Computed values

[PET-MAD-S 1.6 (machine-learned potential)] As2 Mg2 Zn1 in P3m1, -2.25% biaxial strain in the (0001) plane: energy difference ΔE with respect to the unstrained lattice = 9.847 meV/atom, average in-plane stress (tensile positive) = -3.603 GPa
[EAM (force field)] TaW3Mo4 in Pmmm, +0.75% biaxial strain in the (100) plane: V/N = 16 Å³ per atom
[N12] ordered InAs₀.₇₅Sb₀.₂₅ in R3m, -0.5% biaxial strain in the (0001) plane (remark: without LO-TO splitting): highest optical phonon frequency at Γ = 214 cm⁻¹
[HSE06] Co2FeSi in Fm-3m, +1.5% biaxial strain in the (001) plane: calculated electronic band gap = 0.0 eV
[LDA] O2 Sc1 Sn1 in R3̄m: V/N = 14 Å³ per atom
[HSE06] D022 VNi3 in I4/mmm, +1.6% uniaxial strain along [001], other dimensions held (remark: without LO-TO splitting): highest optical phonon frequency at Γ = 282 cm⁻¹
[r2SCAN] Y2InAl in Amm2: formation energy = -0.6 eV/atom
[r2SCAN] Ag2ZnSiO4 in Pc, +3% biaxial strain in the (001) plane: V/N = 13 Å³ per atom [measured: unstrained Ag2ZnSiO4 (Pc): volume 12.98 Å³/atom (diffraction)]
[r2SCAN] Ba2 Ca1 O8 Ta2 in R3̄m: highest Gamma-point phonon wavenumber of the calculated cell = 916.2 cm⁻¹
[LDA] Cu1 Mg4 Zn1 in I422 (remark: doubtful): D(E) averaged from about 0.2 eV below to about 0.2 eV above EF = 0.294 states/eV per atom
[r2SCAN+D3(BJ)-ATM] GaAsO3 in R3m: calculated electronic band gap = 3.5 eV
[PBEsol] ordered Zr₁.₅Ti₀.₅N₂O in Cm: formation energy = -2.1 eV/atom
[rSCAN] Au1 Cl1 Rb2 in Fm3̄m: V/N = 33 Å³ per atom
[MACE-MPA-0 (machine-learned potential)] ordered Mg₀.₂₅Cd₀.₇₅Te in P3m1, -1% uniaxial strain along [1-100]: lowest zone-centre optic mode frequency (negative when imaginary) = 23.18 cm⁻¹
[r2SCAN] Re1 W2 in Cmmm: unit cell dimension a = 4.442 Å, lattice parameter b = 13.34 Å, lattice parameter c = 3.144 Å, density ρ = 19.75 g/cc, nearest-neighbor distance averaged over all atoms = 2.717 Å
[r2SCAN] ordered In₀.₂Al₀.₈Sb in Imm2, +3% biaxial strain in the (001) plane: lowest zone-centre optic mode frequency (negative when imaginary) = 48.17 cm⁻¹
[PBEsol] Cu2Al2SeSTe2 in C2, +1.5% uniaxial strain along [010] (remark: doubtful): total (electronic + ionic) dielectric constant = 11
[PBEsol] InRhPdZn in F-43m (remark: without LO-TO splitting): highest optical phonon frequency at Γ = 193 cm⁻¹
[TM] ε-Ag3Sn in Pmmn, +1.5% uniaxial strain along [010]: V/N = 18 Å³ per atom [measured: unstrained Ag3Sn (Pmmn): volume 18.49 Å³/atom (diffraction)]
[PBEsol] In2 N1 Sc2 in R3̄m: V/N = 18 Å³ per atom
[PET-OMat-S (machine-learned potential)] IrNiGe2 in Pmc21: incompressibility = 150 GPa
[r2SCAN+D3(BJ)] ordered YInSe₂.₅S₀.₅ in Cm: density ρ = 4.926 g/cc, nearest-neighbor distance averaged over all atoms = 2.636 Å, unit cell dimension a = 20.46 Å, lattice parameter b = 4.115 Å, lattice parameter c = 7.123 Å, conventional-cell β = 110.3 deg
[LDA] Si1 Te2 in Ibam, -0.75% biaxial strain in the (001) plane (remark: without LO-TO splitting): highest optical phonon frequency at Γ = 397 cm⁻¹
[PBEsol] ordered Na₀.₅Li₀.₅SrCl₃ in R3: electron effective mass = 0.41 m_e
[PET-MAD-S 1.6+D3(BJ) (machine-learned potential)] Zn6Se5O in P31m: mean κ_lat (T = 300 K) = 9.596 W/(m K), κL (⊥ c, 300 K) = 9.561 W/(m K), lattice thermal conductivity parallel to c (300 K) = 9.667 W/(m K), mean κ_lat of the monoisotopic crystal at T = 300 K = 9.974 W/(m K)
[r2SCAN] Ag2ScGe in P4/mmm: formation energy = -0.3 eV/atom
[r2SCAN] LaIr2Ga2 in I4/mmm: ρλ figure of merit for c-axis transport = 9.171 10⁻¹⁶ Ω m²
[PBEsol+DMFT] Hf1 Nb2 O4 in I4₁/amd, on the lattice of HfV2O4: largest long-lived d-shell local moment in the paramagnetic state = 0.122 Bohr magnetons, maximum equal-time d-shell moment = 1.555 Bohr magnetons, quasiparticle mass renormalization = 1.161
[HISS] Si1 Ti1 Zr1 in P6̄2m: calculated electronic band gap = 0.0 eV
[mBEEF] 2H-NbSe₂, +4.5% biaxial strain in the (0001) plane: D(E) averaged from about 0.2 eV below to about 0.2 eV above EF = 1.080 states/eV per atom
[r2SCAN] Ge1 Li2 Pb1 S3 Se1 in Cm, -1% biaxial strain in the (010) plane: mean clamped-ion dielectric constant = 7.027, mean long-wavelength refractive index = 2.651
[PBEsol] BeZn2CdSeTe3 in Pm, at 2 GPa (remark: doubtful): total (electronic + ionic) dielectric constant = 11